When MnCu4C2S2 [P1] is calculated with r2SCAN+rVV10, the E_form is -0.24 eV atom⁻¹.

We ran r2SCAN on VFe [Fd-3m] and found that its E_form is -0.07 eV atom⁻¹.

When LiRuO₃ [R3̄, no. 148] is calculated with r2SCAN, the maximum magnetic moment on an individual atom is 1.44 μ_B, the magnetic polarization J is 0.00 T and the ferromagnetic stabilization energy relative to the lowest competing magnetic order is -114 meV per magnetic atom.

When BiAuO(SO₄) [P1̄, no. 2] is calculated with r2SCAN+rVV10, the E_form is -1.12 eV atom⁻¹.

We ran r2SCAN on the (110) surface of Cs5AuSn4 [I-4] and found that its surface energy σ is 0.16 J m-2.

When YMoAlC [I4mm, no. 107] is calculated with r2SCAN, the mean atomic volume is 16.4 Å³/atom.

We ran r2SCAN on BaZnO [Cmcm, no. 63] and found that its mean atomic volume is 19.1 Å³/atom.

When the (112) surface of PrNd3 [I4/mmm] is calculated with r2SCAN, the surface energy σ is 0.86 J m-2.

When Li4SnTe4 [Pnma] is calculated with HSEsol, the mean atomic volume is 28.3 Å³/atom.

We ran r2SCAN+U on Sr₄NiO₅ [Immm, no. 71] and found that its calculated E_g is 1.25 eV.

When the (102) face of IrB [I4₁md, no. 109] is calculated with r2SCAN, the surface energy σ is 1.83 J m-2.

We ran r2SCAN+U on MgVO₃ [Cmcm, no. 63] and found that its mean atomic volume is 13.9 Å³/atom. In experiments on MgVO3 (Cmmm), the volume is 13.88 Å³/atom (diffraction).

We ran r2SCAN on the (213̄0) face of Li₆Ni₂CuN₃ [P3̄1m, no. 162] and found that its E_vac − E_F is 2.50 eV.

When AlMo₂N₅ [P1̄, no. 2] is calculated with r2SCAN, the net magnetization is 0.00 μB/atom.

When AgInZrTe₄ [P1, no. 1] is calculated with r2SCAN+rVV10, the E_form is -0.54 eV atom⁻¹.

When LaVS₄ [P1, no. 1] is calculated with r2SCAN+rVV10 (remark: the magnetic order is undecided), the net magnetization is 0.03 μB/atom.